Within DD-r²SCANH with spin-orbit coupling, Rb₂GeBr₆ (space group Fm3̄m) is found to have a theoretical band gap of 2.55 eV.
Within r²SCAN+D4, Ti2Nb2S5 (space group R3m) is found to have a magnetic moment of 0.00 μB/atom.
CsAuF₆ (cesium hexafluoroaurate) (space group R3̄) was studied in r2SCAN, where its theoretical band gap equals 2.94 eV.
CsNbO₃ (cesium niobate) (space group P4mm) was studied in r2SCAN, where its density equals 5.03 g/cm³, its energy above competing phases equals 54 meV/atom and its cohesive energy equals 5.81 eV/atom.
LaMn4B4 (space group P42/n) was studied in PBE, where its formation energy equals -0.38 eV/atom.
Ba2GdMoO6 (space group C2/m) was studied in r²SCAN+U, where its density equals 6.83 g/cm³ and its energy above competing phases equals -35 meV/atom.
In experiments on TlInS2 (R-3m), the volume is 23.39 Å³/atom (diffraction). Within r2SCAN, TlInS₂ (thallium indium disulfide) (space group R3̄m) is found to have a volume of 24.2 Å³/atom.
TlWSe₂Cl (space group Pca2₁) was studied in r²SCAN+rVV10, where its volume equals 24.3 Å³/atom.
Within r2SCAN, Li₂TiN₂ (space group P3̄m1) is found to have a volume of 8.7 Å³/atom.
Within r²SCAN+U, CoMnFe₂O₆ (space group R3) is found to have a density of 5.40 g/cm³ and an energy above competing phases of 47 meV/atom.
Within PBE, YScF₆ (space group Imma) is found to have a density of 2.22 g/cm³, an energy above competing phases of 26 meV/atom and a cohesive energy of 5.92 eV/atom.
Within PBE, Lu₄O₄SeS (space group P2/c) is found to have a magnetic moment of 0.00 μB/atom.
Within DD-RSH-CAM, KNa(BF₄)₂ (space group R32) is found to have a theoretical band gap of 15.74 eV.
Within PBE, rutile iridium oxide is found to have a shear modulus of 104 GPa and a Young's modulus of 275 GPa.
In the lab, V2O5 (Pmmn) shows a formation enthalpy of -1550.6 kJ/mol (298.15 K, combustion calorimetry). V₂O₅ (vanadium(V) oxide) (space group C2) was studied in r2SCAN, where its formation energy equals -2.40 eV/atom.
Within HSE06, RbCoF₄ (space group P4/mmm) is found to have a theoretical band gap of 4.36 eV.